Calculated properties

Compound & Space group & Theory & Remark & Result & observed \\
\hline
LuMgV$_2$O$_6$ & Pc, #7 & r2SCAN+U & - & magnetic moment 0.00 Bohr magnetons per atom & - \\
Fe$_2$O$_3$ & C2, #5 & r2SCAN+U & - & site magnetic moment (max.) 3.91 Bohr magnetons; net magnetization 0.53 T; energy change from FM to the most stable non-FM ordering -241.1 meV per magnetic atom & Fe2O3 (α, R-3c): ordered moment = 4.9 μB (for Fe); Fe2O3 (γ (maghemite)): saturation magnetisation = 0.503 T (0 K) \\
TaW$_2$C$_3$ & P6$_3$/mmc, #194 & r²SCAN & - & volume 10.7 Å³/atom & - \\
PaO$_2$Cl & P$\bar{3}$m1, #164 & DD-r2SCANH with spin-orbit coupling & - & E$_g$^dir − E$_g$ (DD-r2SCANH) 0.33 eV & - \\
ReSiO4 & Cmcm & a study of an altermagnet's splitting in HSE06 (with r2SCAN's k-mesh correction) & from a coarse k-mesh & HSE06-calculated average altermagnetic (AM) splitting of opposite-spin bands 0.005 eV & - \\
UCuSb$_2$ & P2$_1$/m, #11 & r²SCAN & - & calculated VBM–CBM gap 0.00 eV & - \\
Tl$_2$SnTeBr$_2$ & P3m1, #156 & r²SCAN & - & volume 35.9 Å³/atom & - \\
PtTl$_2$ & I4/mcm, #140 & r²SCAN & - & theoretical density 14.80 g/cc; energy relative to the most stable decomposition products 25 meV atom⁻¹; E$_{coh}$ 3.39 eV/atom; DOS at the Fermi level 0.36 per eV per atom & - \\
Tl3Mo2F9 & R3m & r2SCAN+U & - & site magnetic moment (max.) 1.64 Bohr magnetons; net magnetization 0.00 T; energy change from FM to the most stable non-FM ordering -51 meV per magnetic atom & - \\
Si$_3$As$_2$P & P2/m, #10 & r²SCAN & - & calculated VBM–CBM gap 1.64 eV & - \\
CaAu$_2$F$_{12}$ & P$\bar{4}$m2, #115 & r2SCAN+rVV10 & - & magnetic moment 0.00 Bohr magnetons per atom & - \\
MnTiCl$_5$ & P2/c, #13 & r2SCAN+U & - & E$_{form}$ -1.78 eV/atom & - \\
Ni$_2$Ta$_7$C$_4$S$_6$ & R$\bar{3}$m, #166 & r2SCAN+rVV10 & - & E$_{form}$ -0.89 eV/atom & - \\
NiP$_2$ & I4/mmm, #139 & r²SCAN & - & E$_{form}$ -0.20 eV/atom & NiP2 (C2/c): formation enthalpy = -129.3 kJ/mol (298 K, relative to white phosphorus) \\
GdRe$_2$Si$_2$ & I4/mmm, #139 & r²SCAN & - & E$_{form}$ -0.48 eV/atom & - \\
BaMn$_3$NiP$_3$ & P4/nmm, #129 & r²SCAN & - & volume 18.1 Å³/atom & - \\
AuBe & P213 & r²SCAN & - & volume 12.9 Å³/atom & volume = 12.71 Å³/atom (diffraction) \\
PdCrF6 & P-1 & r2SCAN+U+rVV10 & - & site magnetic moment (max.) 2.28 Bohr magnetons; net magnetization 0.00 T; energy change from FM to the most stable non-FM ordering -34 meV per magnetic atom & - \\
TiNb & Pm$\bar{3}$m, #221 & r²SCAN & - & volume 17.7 Å³/atom & - \\
Na3Sc2V3O12 & Ia-3d & r²SCAN & - & theoretical density 3.37 g/cc; energy relative to the most stable decomposition products -47 meV atom⁻¹; E$_{coh}$ 5.86 eV/atom & - \\
La$_6$Co$_5$TeO$_{18}$ & P2$_1$/c, #14 & r2SCAN+U & - & G-modulus 68 GPa; elastic modulus 176 GPa & - \\
KY$_5$Ag$_4$O$_{10}$ & P$\bar{3}$m1, #164 & r²SCAN & - & volume 16.4 Å³/atom & - \\
Gd$_3$Pd$_2$P$_4$ & R$\bar{3}$m, #166 & r²SCAN & - & theoretical density 7.30 g/cc; energy relative to the most stable decomposition products 11 meV atom⁻¹; E$_{coh}$ 5.11 eV/atom; DOS at the Fermi level 0.19 per eV per atom & - \\
TiCoB & Pnma, #62 & r²SCAN & - & G-modulus 136 GPa; elastic modulus 343 GPa & - \\